Calculated properties

rev-vdW-DF2 gives orthorhombic HfTa₃Si₄ (Pmm2) (remark: doubtful: it includes the strain energy of another functional's geometry) a formation enthalpy of -0.26 eV per atom.
LDA predicts that monoclinic CdMn₅Te₆ (C2/m) has a DOS within ~0.4 eV of EF of 0.879 states/eV per atom, a degree of spin polarisation around EF of -24.03 % and a maximum site-projected spin moment of 3.649 μ_B.
LDA predicts that cubic AgWO₃ (Pm3̄m) has a V/N of 11.4 Å³ per atom.
GW (G₀W₀@PBE) gives tetragonal TlGaF₄ (I4̄m2) a calculated band-gap energy of 6.28 eV.
PET-MAD-S 1.6 (machine-learned potential) gives alpha-Si3N4 (P31c) (at 1.5 GPa) a V/N of 10.4 Å³ per atom. Measurements on Si3N4 (P31c) at ambient pressure find a volume of 10.49 Å³/atom (diffraction).
PBE predicts that monoclinic Ho₂Fe₁₇C (C2/m) has a cell length a of 9.583 Å, a cell length b of 8.571 Å, a c of 6.385 Å and a conventional-cell β of 99.20 deg.
PBE+D3(BJ) gives 1T-SnSSe a V/N of 24.0 Å³ per atom.
PBEsol gives Li2NbBiO6 (R3) (+4.5% biaxial strain in the (0001) plane) a V/N of 12.7 Å³ per atom.
rVV10 predicts that alpha-tin monosulfide (Pnma) has a cell length a of 11.53 Å, a cell length b of 4.066 Å, a c of 4.431 Å, a density of 4.823 g/cm³ and an avg. NN distance rNN of 2.681 Å. In the lab, it shows a = 11.2, b = 3.987, c = 4.334 Å (diffraction, on the paper's own axes) and a density of 5.08 g/cm³ (288 to 298 K).
PBEsol gives orthorhombic Li₂Si₂O₅ (lithium disilicate) (Ccc2) (+1% equibiaxial strain in (001)) a cell length a of 5.891 Å, a cell length b of 14.84 Å, a c of 4.765 Å, a density of 2.393 g/cm³, an avg. NN distance rNN of 1.693 Å and a shortest bond length from Si to its first coordination sphere of 1.595 Å. In experiments on Li2Si2O5 (Ccc2), a = 5.82, b = 14.625, c = 4.781 Å (powder, transmission XRD in a capillary, on the paper's own axes). In experiments on unstrained Li2Si2O5 (orthorhombic, Ccc2), the density is 2.454 g/cm³.
CHGNet 0.3.0 (machine-learned potential) predicts that RuNi2Cu2 (C2/m) (+3% biaxial strain in the (100) plane) has a V/N of 12.1 Å³ per atom.
HSE06@PBE gives HfGeSi4N8 (Pm) (+2.4% biaxial strain in the (001) plane, other dimensions held) a calculated band-gap energy of 4.18 eV.
PET-OMat-S (machine-learned potential) gives orthorhombic Ba₂CuCrF₈ (Fmmm) (+1.5% equibiaxial strain in (100)) a V/N of 17.7 Å³ per atom.
PET-OMat-S (machine-learned potential) predicts that Ti3NbC4 (P-43m) has a formation enthalpy of -0.17 eV per atom.
PBEsol gives trigonal Ta₂VC₃ (P3̄m1) a DOS within ~0.2 eV of EF of 0.405 states/eV per atom.
HSE06@PBE gives monoclinic Ba₂BiTaO₆ (C2/m) a calculated band-gap energy of 3.60 eV. As measured, Ba2BiTaO6 (R-3) has a band gap of 3.2 eV (film, 40 nm, optical absorption).